Simulation summary

Formula, Symmetry, System, Functional, Result, experiment
trigonal ordered In0.25Ga0.75Te, P3m1, -1% [1-100] uniaxial strain, PBE+D3(BJ), mean strain normal to the load axis 0.258 %, -
tetragonal Sr2SbNbO6, P4/mmm, -, DFT-PBE, density of electronic states g(E) within roughly 0.2 eV on either side of the Fermi level 0.170 states/eV per atom; isotropic shear modulus μ (Hill approximation) 44.65 GPa; VRH-averaged elastic modulus E 118.8 GPa; elastic stiffness c11 244.8 GPa; elastic stiffness c12 66.69 GPa; elastic stiffness c13 53.33 GPa, -
rhombohedral YSc2Al2Sb5, R3m, -, MACE-MPA-0 (machine-learned potential), bulk modulus 56 GPa, -
NaCl-type BaO, -, under an applied pressure of 4 GPa, PBE0@PBE, "calculated direct gap Eg,dir 4.139 eV", "BaO (NaCl type, Fm-3m) at ambient pressure: smallest direct gap = 3.98 eV (single crystal, 2 K, direct gap at X point)"
tetragonal TaNbN, P4/nmm, -, DFT-r2SCAN, calculated energy band gap 0.00 eV, -
monoclinic ordered MoS0.25Se0.75Te, Pm, -2.4% [010] uniaxial strain, revTPSS, "calculated direct gap Eg,dir 1.000 eV", -
orthorhombic SnSe2, Ibam, -, vdW-DF-cx, "calculated direct gap Eg,dir 1.245 eV", "SnSe2 (phase not stated): smallest direct gap = 1.97 eV (single crystal, 77 K, allowed direct transitions, n-type, optical absorption)"
CdSeMoO6, -, "2D sheet, +1.5% equibiaxial in-plane strain", PET-MAD-S 1.6 (machine-learned potential), ΔE vs. the undeformed cell 2.689 meV per atom; average in-plane stress (tensile positive) 1.887 N/m, -
rhombohedral Ca2SbF, R-3m, -, PET-MAD-S 1.6 (machine-learned potential), frequency of the lowest Γ-point optical mode (negative values denote imaginary frequencies) -139.5 1/cm, -
monoclinic Ge2BiSb3Te8, Cm, +3% [010] uniaxial strain, SevenNet-l3i5 (machine-learned potential), volume 31.2 Å^3/atom, -
alpha-Sn2P2O7, P21/c, -, DFT (LDA), volume 14.4 Å^3/atom, "Sn2P2O7 (P-1): volume = 15.19 Å³/atom (293 K, diffraction)"
cubic Sn3Sb2, Pn-3m, "under biaxial strain of +2% in the (001) plane, other dimensions fixed", PET-OMat-S (machine-learned potential), ΔE vs. the undeformed cell 4.927 meV per atom; average of the two in-plane principal stresses (tension taken as positive) 1.005 GPa, -
zinc-blende ZnS, F-43m, +3% shear strain between [110] and [001], DFT-PBEsol, frequency of the lowest Γ-point optical mode (negative values denote imaginary frequencies) 276.7 1/cm, -
monoclinic TiMo2NiSi4, Pm, -, r²SCAN+rVV10, density of electronic states g(E) within roughly 0.2 eV on either side of the Fermi level 0.453 states/eV per atom, -
hexagonal HgS, P63mc, relaxed from P63mc polymorph 1, DFT (LDA), enthalpy of formation -0.45 eV/atom, "HgS (P3121): formation enthalpy = -58.16 kJ/mol (298 K, red form)"
CrSBr, -, 2D sheet, PBEsol+U, electron affinity χ 5.95 eV, -